Cu$_{2}$InGaO$_{4}$ (space group P-3m1)
functional: DFT (PBE)
Hill-averaged shear modulus G$_{H}$: 41.57 GPa
modulus of elasticity (Hill average): 112.7 GPa
elastic stiffness c11: 171.4 GPa
elastic stiffness c12: 78.04 GPa
elastic stiffness c13: 94.73 GPa

cubic SrVO$_{3}$ (space group Pm-3m), AFM, alternating (001) planes
functional: DFT (PBE)
mean atomic volume: 11.5 Å^3/atom
observed: SrVO3 (Pm-3m): volume = 11.33 Å³/atom (diffraction)

Ta3IrO8 (space group P2/m)
functional: DFT (r2SCAN)
remark: doubtful
D(E) averaged from about 0.4 eV below to about 0.4 eV above E$_{F}$: 0.294 states/eV per atom

K2ZnSiH8 (space group P3m1)
functional: r2SCAN+D3(BJ)
effective mass of electrons: 0.88 m_0

Cd$_{5}$HgTe$_{6}$ (space group P3m1)
functional: HSE06+D3(BJ)-ATM
calculated bandgap energy: 1.17 eV

HfTiGe$_{2}$ (space group Pmma)
functional: DFT (PBE)
mean atomic volume: 17.6 Å^3/atom

TiCrC (space group P3m1), constrained to the TiWC lattice
functional: DFT (PBE)
unscreened plasma frequency along c: 2.641 eV
direction-averaged ρλ: 11.55 10⁻¹⁶ Ω m²
ρ$_{0λ}$ within the basal plane: 10.53 10⁻¹⁶ Ω m²
ρλ figure of merit for c-axis transport: 14.32 10⁻¹⁶ Ω m²

HfTiO$_{4}$ (space group P2$_{1}$2$_{1}$2)
functional: MACE-MPA-0+D3(BJ) (machine-learned potential)
E − E(P4/nbm): 5.030 meV/atom

GeSnS$_{3}$Se (space group P3m1)
functional: PET-OMat-S+D3(BJ) (machine-learned potential)
E$_{f}$: -0.36 eV/atom

wurtzite GaAs
functional: DFT (r2SCAN)
frequency of the lowest Γ-point optical mode (negative values denote imaginary frequencies): 60.84 1/cm

Sc$_{2}$GaY$_{3}$N$_{6}$ (space group Cm)
functional: DFT-LDA
remark: doubtful: it includes the strain energy of another functional's geometry
E$_{f}$: -1.77 eV/atom

Zr3Sn3N8 (space group R-3m)
functional: WC
mean atomic volume: 13.7 Å^3/atom

Hf$_{3}$TiS$_{3}$Se$_{5}$ (space group P3m1), constrained to the Hf$_{3}$ZrS$_{3}$Se$_{5}$ lattice
functional: HSE03
calculated bandgap energy: 0.46 eV

MgMnSe$_{2}$ (space group P-4m2)
functional: PBE+U
remark: doubtful
harmonic average of the effective mass of holes over crystal directions: 0.619 m_0

HfZr$_{3}$O$_{8}$ (space group Amm2), -3% (001) biaxial strain
functional: DFT (PBEsol)
calculated smallest direct gap: 4.369 eV

Cs2SrV4O12 (space group P4/mmm), -3% uniaxial strain along [001]
functional: AM05
effective mass of electrons: 2.23 m_0